DFT results

Y$_{3}$PdNiCuSi$_{3}$ in P-6, no. 174, ε$_{biax}$ = -1.2% in the (0001) plane | LDA | DOS within ~0.2 eV of E$_{F}$: 0.336 states/eV per atom
As$_{3}$Se$_{3}$O in P6$_{3}$/m, no. 176 | WC | computed energy gap: 0.00 eV
Ca6STeSe4 in C2/m | PBEsol (remark: doubtful) | electron effective mass m*: 0.37 m_e
CoPtBr$_{6}$ in C2/m, no. 12, opposite spins on successive (001) layers | HSE06 | computed energy gap: 2.38 eV
Cu$_{5}$Hg$_{2}$Al in I4/mmm, no. 139 | HSE06 | lowest zone-center optical phonon frequency (negative if imaginary): -34.25 cm-1
Li$_{4}$Ag in I4/m, no. 87 | r2SCAN | DOS within ~0.2 eV of E$_{F}$: 0.369 states/eV per atom
TiPdAu in I4mm, -3% uniaxial strain along [110] | HSE06 | computed energy gap: 0.00 eV
Ga2Te5 in Cmc21, +1.6% uniaxial strain along [100] | HSE06+D3 | computed energy gap: 1.22 eV [experiment: Ga2Te5 (I4/m): smallest direct gap 1.36 eV (film, optical absorption corrected for scattering)]
Cd$_{8}$S$_{3}$Se$_{4}$Te in P4/mmm, no. 123 | PET-OMat-S (machine-learned potential) | formation enthalpy: -0.44 eV/atom
RbNiO6I in P312 | LDA+U | computed energy gap: 1.75 eV
TiAlN$_{2}$ in R-3m, no. 166 | optPBE-vdW | DOS within ~0.2 eV of E$_{F}$: 0.357 states/eV per atom | Fermi velocity averaged over the Fermi surface: 4.609 10⁵ m/s
HfAu$_{5}$Zn$_{4}$ in P4/mmm, no. 123 | r2SCAN | formation enthalpy: -0.29 eV/atom